DFT results

WC run on K3TaO8 (I-42m, tetragonal), (001) biaxial strain, ε = -1.5% (remark: doubtful) finished: hole conductivity effective mass (directional harmonic mean) = 3.572 mₑ
PBE run on NiFe (R-3m), +1% uniaxial strain along [11-20] finished: N(E) within ~0.2 eV of E_F = 0.897 states/eV per atom, average v_F = 3.456 10⁵ m/s, spin polarisation near the Fermi level = -48.01 %, highest spin magnetic moment among all atomic sites = 2.429 μ_B; vs measured: unstrained NiFe (alloy, Fm-3m): ordered moment 2.6 μB (for Fe, neutron diffuse scattering)
LDA run on Ta2O5 (Cmmm), +1.6% biaxial strain in the (001) plane, other dimensions held finished: theoretical lowest direct bandgap = 2.666 eV; vs measured: unstrained Ta2O5 (Amm2): band gap 4.0 eV (powder, diffuse reflectance)
r2SCAN run on Sr3HfTiO7 (I4mm), -1.2% biaxial strain in the (001) plane finished: lattice strain Δd/d_0 of the (001) planes = 0.728 %
GFN1-xTB (tight binding) run on WS3 (P6/mmm, hexagonal) finished: V/N = 27.6 Å3/atom
RPBE+D4 run on zinc-blende GaN (remark: without LO-TO splitting) finished: ω_max(Γ) = 553 1/cm; vs measured: highest zone-centre phonon 552 cm⁻¹
PBEsol run on Mg6SeTe5 (P3m1) (remark: doubtful) finished: c-axis length = 22.03 Å
PBEsol run on delta-Al3Pd2 (P-3m1) finished: N(E) within ~0.2 eV of E_F = 0.233 states/eV per atom, polarization-averaged intraband plasma energy = 5.868 eV, ab-plane unscreened plasma frequency = 6.243 eV, intraband plasma frequency ω_p (E ∥ c) = 5.034 eV, ρ × λ (directional average) = 13.99 10⁻¹⁶ Ω m², ρλ perpendicular to the c-axis = 12.43 10⁻¹⁶ Ω m²